First-principles data

| crystal | symmetry | case | expt. | theory | result |
|---|---|---|---|---|---|
| InVO4-III | - | -1.6% [100] uniaxial strain | unstrained InVO4 (Cmcm): volume = 13.53 Å³/atom (diffraction) | DFT-PBEsol | mean atomic volume 13.5 Å3/atom |
| Sn2PbSiO8 | Cmmm | - | - | DFT-r2SCAN | mean atomic volume 11.4 Å3/atom |
| YLuSi2O7 | C2 | - | - | DFT-PBEsol | ε(0) 9.1 |
| chalcopyrite CuTlTe2 | - | -1.5% equibiaxial strain in (001) | - | DFT (LDA) | near-Fermi-level density of states (DOS, window half-width ≈ 0.2 eV) 0.101 states/eV per atom; energy difference ΔE with respect to the unstrained lattice 2.335 meV per atom; average of the two in-plane principal stresses (tension taken as positive) -0.848 GPa |
| Nb3In | Cmcm | - | Nb3In (Pm-3n): volume = 18.64 Å³/atom (diffraction) | PET-OMat-S (machine-learned potential) | mean atomic volume 19.1 Å3/atom |
| OsSi2 | Fm-3m | - | - | MACE-MPA-0 (machine-learned potential) | softest optical mode frequency at q = 0 (negative if unstable) 211.3 cm-1 |
| SrCaRh2Ge2 | P4mm | - | - | DFT-r2SCAN | out-of-plane (c-axis) ρλ product 16.54 10⁻¹⁶ Ω m² |
| Al3BN2P2 | Pm | - | - | N12 | mean atomic volume 12.7 Å3/atom |